Simulation summary

Within PET-MAD-S 1.6 (machine-learned potential), TiHg [P4/nmm] is found to have a cell volume per atom of 18.9 Å3/atom. In experiments on TiHg (P4/mmm), the volume is 18.29 Å³/atom (diffraction).
monoclinic CdSnZn₂Te₄ [C2/m] (+2% biaxial strain parallel to (010)) was studied in r²SCAN+SOC, where its D(E) averaged from about 0.2 eV below to about 0.2 eV above EF equals 0.151 states/eV per atom.
orthorhombic CoNiAgIr [Pmm2] (+1% uniaxial deformation along [010]) was studied in PBEsol, where its cell volume per atom equals 13.2 Å3/atom.
Within MS-B86bl, monoclinic CoNi₃Ag₂ [P2/m] (with the lattice vectors of CoNi₃Cu₂) is found to have a D(E) averaged from about 0.2 eV below to about 0.2 eV above EF of 0.715 states/eV per atom, a spin polarization near the Fermi level of -57.53 % and a largest local spin magnetic moment μ_spin of 1.834 μ_B.
tetragonal platinum monosulfide [P4₂/m] (-1.5% biaxial strain parallel to (001)) was studied in HSE06, where its strain along the (001) plane normal equals 1.293 %.
Within HSE06+D3(BJ), Zr2PtS3Se3 [P3m1] is found to have a me* of 0.53 mₑ.
Within HSE06, tetragonal SrAu₂CuSn [I4̄m2] (remark: without LO-TO splitting) is found to have a highest optical phonon frequency at Γ of 142 cm⁻¹.
SrBiSbSnO6 [R3] was studied in PBEsol (remark: doubtful), where its unit-cell edge length c equals 15.19 angstrom and its average distance from Bi to its 6 nearest neighbors equals 2.441 angstrom.
Within PBEsol, BaPdCuAl [R3m] (remark: without LO-TO splitting) is found to have a highest optical phonon frequency at Γ of 294 cm⁻¹.
β-digallium triselenide was studied in r2SCAN, where its calculated lowest direct band-gap energy E_dir equals 1.438 eV. Experimentally, Ga2Se3 (Cc) has a band gap of 1.98 eV (β, 300 K, electrical).
Within HSE06, tetragonal Au₂AgZn [P4/mmm] is found to have a D(E) averaged from about 0.2 eV below to about 0.2 eV above EF of 0.233 states/eV per atom and a mean carrier speed at the Fermi energy of 12.89 10⁵ m/s.
hexagonal MnAl₂ [P6/mmm] was studied in TM (remark: not the ground state), where its D(E) averaged from about 0.2 eV below to about 0.2 eV above EF equals 0.682 states/eV per atom, its mean carrier speed at the Fermi energy equals 3.174 10⁵ m/s, its spin polarization near the Fermi level equals -39.15 % and its largest local spin magnetic moment μ_spin equals 2.004 μ_B.
tetragonal BeAg₂TiS₄ [I4̄2m] (-1% uniaxial deformation along [100]) was studied in HSE06, where its calculated VBM–CBM gap equals 1.96 eV.
Within PET-MAD-S 1.6 (machine-learned potential), trigonal FrRbAg₂Te₂ [P3̄m1] (sheared by +2.25% between the [112̄0] and [11̄00] axes) is found to have an E(ε) − E(0) of 0.792 meV atom⁻¹ and a shearing stress of 0.313 GPa.
Mg2BeZnSe4 [I-42m] was studied in PET-MAD-S 1.6+D3(BJ) (machine-learned potential), where its formation enthalpy equals -1.15 eV atom⁻¹.
Within PBEsol, Al2Cu [I41/amd] is found to have a formation enthalpy of -0.10 eV atom⁻¹. As measured, Al2Cu (I4/mcm) has a formation enthalpy of -9.75 kcal/mol (298 K).
tetragonal PdNiGe [P4/nmm] (+1.5% biaxial strain parallel to (110)) was studied in r2SCAN, where its strain along the (110) plane normal equals -1.229 %.
Within r²SCAN+D3(BJ), rhombohedral SnBiSe₃ [R3̄] (remark: doubtful: the gap is so narrow that the bands may be inverted) is found to have a me* of 0.11 mₑ.
Within PBEsol, rhombohedral MgLa₂FeS₆ [R3̄] is found to have a wavenumber of the lowest-lying optical phonon at the Brillouin zone centre (negative if imaginary) of 75.28 cm⁻¹.
orthorhombic Mo₂CSi [Imm2] was studied in PBEsol, where its cell volume per atom equals 11.8 Å3/atom.
Within PBEsol, orthorhombic RbKIn₂PbSn [Imm2] is found to have a cell volume per atom of 34.5 Å3/atom.
tetragonal InAlAsBi [P4̄m2] was studied in PET-MAD-S 1.6 (machine-learned potential) (remark: without LO-TO splitting), where its highest optical phonon frequency at Γ equals 328 cm⁻¹.
Within r2SCAN, tetragonal Pd₃AgCu₂ [P4/mmm] is found to have an intrinsic resistivity at 300 K of 3.5 μΩ-cm.
monoclinic Fe₆CoNi₂Pd₃ [C2/m] was studied in PET-OMat-S (machine-learned potential), where its polycrystalline shear modulus in the Voigt-Reuss-Hill approximation equals 76.45 GPa, its E_Hill equals 197.8 GPa, its highest Gamma-point phonon wavenumber of the calculated cell equals 281.9 cm⁻¹, its E_mix (ref. Fe₂NiPd and Fe₂CoPd, both Cmmm) equals 0.085 meV atom⁻¹, its Poisson's ratio (Voigt–Reuss–Hill average) equals 0.294 and its longitudinal wave speed cL in a polycrystal equals 5.360 km s⁻¹.
Within PET-OMat-S (machine-learned potential), cubic Ba₂ZrMnO₆ [Fm3̄m] (remark: not the ground state) is found to have a cell volume per atom of 13.6 Å3/atom.
Within SOGGA, Al2TeSe4 [I4/m] (-2% uniaxial strain along [110]) (remark: doubtful: the k-points may have missed a band edge, or a crossing of bands) is found to have a calculated VBM–CBM gap of 1.39 eV.
cubic Ti₃AlC [Pm3̄m] (+2.25% uniaxial deformation along [110]) was studied in r2SCAN, where its D(E) averaged from about 0.2 eV below to about 0.2 eV above EF equals 0.597 states/eV per atom, its E(ε) − E(0) equals 5.398 meV atom⁻¹ and its uniaxial tensile stress (negative in compression) equals 5.236 GPa.
tetragonal Ba₂SrCaAu [P4/mmm] was studied in PET-OMat-S (machine-learned potential), where its cell volume per atom equals 49.9 Å3/atom.
KHfO3 [C2/m] was studied in r2SCAN (remark: doubtful), where its me* equals 2.25 mₑ.
rhombohedral calcium zirconium oxide [R3c] was studied in PET-OMAD-S (machine-learned potential) (remark: without LO-TO splitting), where its highest optical phonon frequency at Γ equals 747 cm⁻¹.
Within PBEsol, orthorhombic Ta₅Cu [Cmmm] is found to have a K0 of 201 GPa.
Cd2SSe [P-4m2] was studied in GW (G₀W₀@HSE06), where its calculated VBM–CBM gap equals 2.00 eV.